First-principles data

Crystal  Space group  Functional  Static dielectric constant  experiment
cadmium cyanamide  R-3m, no. 166  DFT (r2SCAN)  11  -
palladium diarsenide  C2/c, no. 15  r²SCAN+rVV10  25  -
Ag1 Te3 Tl1 Zr1  Cmc2_1, no. 36  DFT (r2SCAN)  38  -
silica  P6/mmm, no. 191  hybrid DFT (HSE06)  3  SiO2 (amorphous, fused silica): static permittivity = 4 (DC)
Cu1 K1 S2 Te1 Th1  Cmcm, no. 63  DFT (r2SCAN)  11  -
Li2 O7 Sr1 Ta2  I4/mmm, no. 139  DFT (r2SCAN)  52  Li2 O7 Sr1 Ta2 (Cmcm): static permittivity = 24.2 (powder, microwave dielectric measurement)
K1 Sb1 Sn1  P6_3mc, no. 186  r²SCAN+rVV10  12  -
Na5CuOTe2  P4mm  DFT (r2SCAN)  10  -